DFT results

formula  symmetry  case  functional  remark  net spin moment [μB per atom]  measured
Rb₂PdCuF₆  No. 225  using the Rb₂PdAgF₆ cell parameters  PBEsol  -  0.08  -
Ru₂FePd₅  No. 139  -  WC  not the ground state  0.46  -
Fe₃Ge  No. 221  +1.6% (001) biaxial strain  HSE06  -  2.13  unstrained Fe3Ge (Pm-3m): net moment = 1.65 μB/atom (by magnetisation measurements)
Gd2La2ON3  Pm  -  BEEF-vdW  -  1.75  -
MnAl  No. 221  -0.8% (110) biaxial strain  r2SCAN  -  1.63  -
La₂CrMoO₈  No. 5  -  AM05  -  0.17  -
TiAg  Pmma  -  LAK  -  0.65  -
CoNi₅Al₂  No. 139  -  optB88-vdW  -  0.31  -